Simulation summary

compound	symmetry	functional	result	observed
intermetallic LaNi	Cmcm, No. 63	r2SCAN	bulk modulus K 54 GPa	-
Na2VIO7	P-1, No. 2	r2SCAN+U	bulk modulus K 45 GPa	-
Ni2Si	C2/m	r2SCAN	formation energy per atom -0.5 eV atom⁻¹	Ni2Si (anti-PbCl2 type, low-temperature form, Pnma): formation enthalpy -132 kJ/mol (298 K)
SnSeS	P3m1, No. 156	HSE06	calculated electronic band gap 1.7 eV	SnSeS (alloy, P-3m1): band gap 1.59 eV (nanostructure, diffuse reflectance)
CuBO3	R-3c	r2SCAN	calculated electronic band gap 0.9 eV	-
CuBeBSe3	C2221, No. 20	HSE06	calculated electronic band gap 2.6 eV	-
calcium europium zirconium oxide (CaEuZr2O6)	Pmc21, No. 26	r2SCAN	volumetric mass density 5.87 g/cc; energy relative to competing phases 4 meV atom⁻¹; cohesive energy per atom 6.85 eV atom⁻¹	-
barium platinum titanium oxide (Ba2PtTiO5)	Pmm2, No. 25	HSE06	formation energy per atom -2.5 eV atom⁻¹	-